DFT results

revPBE run on LiOH [No. 129] (remark: it relaxed far from the starting structure) finished: average volume per atom = 12 Å³/atom [lab value: volume 9.08 Å³/atom (diffraction)]
vdW-DF3-opt2 run on cubic BaF2 finished: average volume per atom = 20 Å³/atom [lab value: volume 19.86 Å³/atom (diffraction)]
HSE run on paratellurite (TeO2), r2SCAN-optimized structure finished: calculated E_gap = 4.1 eV [lab value: optical gap 3.75 eV (α)]
r²SCAN run on Heusler GaVCo2 finished: average volume per atom = 12 Å³/atom [lab value: volume 12.08 Å³/atom (diffraction)]
GGA-PBE run on CsCl-type AlNi finished: a = 2.894 angstrom [lab value: a = 2.887 Å (298 K)]
an optimally tuned hybrid run on TbRbSe2 [No. 166], structure from r2SCAN with the rVV10 vdW correction (remark: 4f levels left out) finished: calculated direct band gap = 4.27 eV
r2SCAN0 run on fluorite-type Ga2Au finished: average volume per atom = 18 Å³/atom [lab value: volume 18.57 Å³/atom (diffraction)]
HSEsol run on paramelaconite (Cu4O3) finished: a = 5.761 angstrom, cell length c = 9.780 angstrom [lab value: a = 5.84, c = 9.93 Å (paramelaconite, tetragonal)]
revPBE+D3 run on chalcopyrite InCuSe2 finished: E_form = -0.3 eV per atom [lab value: formation enthalpy -200 kJ/mol]
HSE06+D3 run on Hg3Bi2S2Cl8 [No. 12] finished: calculated E_gap = 4.1 eV [lab value: band gap 3.26 eV (optical measurement)]
vdW-DF2 run on β-GaLiO2 finished: polycrystalline shear modulus G = 48.3 GPa, isotropic Young's modulus = 121 GPa, isotropic Poisson's ratio = 0.258, elastic modulus C11 = 163 GPa, elastic modulus C12 = 60.4 GPa, elastic modulus C13 = 43.3 GPa
vdW-DF-cx run on Hg3AsS4Br [No. 186] finished: E_form = -0.2 eV per atom
vdW-DF2 run on CeTl2P2S7 [No. 14] finished: a = 9.749 angstrom, b lattice parameter = 6.987 angstrom, cell length c = 21.521 angstrom, lattice angle β = 109.00 deg
revPBE run on perovskite CoKF3 [No. 221] finished: E_form = -2.1 eV per atom
r2SCAN0 run on olivine-type Al2BeO4 finished: calculated direct band gap = 9.93 eV [lab value: band gap 9.0 eV (single crystal, 300 K, estimate from VUV reflection and luminescence excitation spectra)]
evGW0 run on IrS2 [No. 62], r2SCAN-optimized structure finished: calculated direct band gap = 1.16 eV [lab value: band gap 0.9 eV (powder, 300 K, optical absorption)]
LDA run on OsO2 [P42/mnm] finished: calculated E_gap = 0.0 eV
HSE run on rock-salt LiCl finished: zone-centre transverse optical phonon frequency = 175 1/cm [lab value: zone-centre TO phonon 191 cm⁻¹ (table mostly at 300 K)]
rVV10 run on FeOCl [No. 59] finished: average volume per atom = 16 Å³/atom [lab value: volume 16.47 Å³/atom (diffraction)]
optB86b-vdW run on α-WC finished: polycrystalline shear modulus G = 286 GPa, isotropic Young's modulus = 692 GPa, isotropic Poisson's ratio = 0.209, elastic modulus C11 = 714 GPa, elastic modulus C12 = 239 GPa, elastic modulus C13 = 179 GPa [lab value: shear modulus 262 GPa (298 K), Young's modulus 696 GPa (simple hexagonal), Poisson's ratio 0.22 (hexagonal), C11 720 GPa (single crystal), C12 254 GPa (single crystal), C13 267 GPa (single crystal)]
BEEF-vdW run on Bi2O2Se [No. 139] finished: calculated direct band gap = 1.28 eV
r2SCAN+rVV10 run on PtMo [No. 51] finished: E_form = -0.4 eV per atom
r²SCAN run on body-centered cubic V finished: P-wave velocity = 6.00 km s⁻¹, transverse elastic wave velocity = 2.09 km s⁻¹, Debye temperature TD = 287 K [lab value: longitudinal speed of sound 6 km/s (polycrystal, 293 K), transverse speed of sound 2.87 km/s (cubic, 0 K), Debye temperature 383 K (A2)]
HSEsol run on ZrS3 [No. 11] finished: E_form = -1.4 eV per atom [lab value: formation enthalpy -619.8 kJ/mol (powder, assessed value from Chemical Thermodynamics of Zirconium)]